* Pd₅Cu₄Ge₂Sb [No. 156]: PET-OMat-S (machine-learned potential) (remark: without LO-TO splitting) highest phonon wavenumber at q = 0 (without LO–TO splitting) 219 cm^-1
* Nb₃V intermetallic [No. 63], -3% axial strain in the [001] direction: r2SCAN density of states within about 0.2 eV of the Fermi energy 1.482 states/eV per atom, strain energy per atom 6.873 meV per atom, uniaxial stress (tension positive) -3.950 GPa
* YBiO2Se [Cmcm]: r2SCAN electron band mass 0.58 m0
* MnCo₃Ga₂ intermetallic [No. 164], +1.2% axial strain in the [11̄00] direction: r2SCAN magnetic moment 0.82 μ_B/atom
* BaRuO₃ (barium ruthenium trioxide) [No. 11]: rSCAN average volume per atom 13.9 Å³/atom; vs lab value: BaRuO3 (R-3m): volume = 13.78 Å³/atom (diffraction)
* tantalum molybdenum nitride (Ta₃MoN₂) [No. 156]: HISS+SOC average volume per atom 12.9 Å³/atom
* AtIBr₂ [No. 36], 2 GPa: HSE06+D3(BJ) calculated minimum direct band gap 1.038 eV
* cesium potassium titanium fluoride (Cs₂KTiF₆) [No. 225], -2.25% (111) biaxial strain: PET-OMat-S (machine-learned potential) average volume per atom 19.3 Å³/atom; vs lab value: unstrained Cs2KTiF6 (Fm-3m): volume = 18.93 Å³/atom (diffraction)
* CrVO4-type PVO₄, ↑↑↓↓: HSE06 magnetic moment 0.00 μ_B/atom
* calcium indium telluride (CaIn₂Te₄) [No. 97]: HSE06 average volume per atom 34.2 Å³/atom
* L12 TiPt3 [Pm-3m], -1% uniaxial strain along [001]: rMS-RPBEl density of states within about 0.2 eV of the Fermi energy 0.359 states/eV per atom, average Fermi velocity 2.898 10⁵ m/s, strain energy per atom 1.052 meV per atom, uniaxial stress (tension positive) -2.346 GPa
* zirconium aluminum nitride (Zr₃AlN) [No. 63], +2% axial strain in the [010] direction: PBEsol average volume per atom 17.2 Å³/atom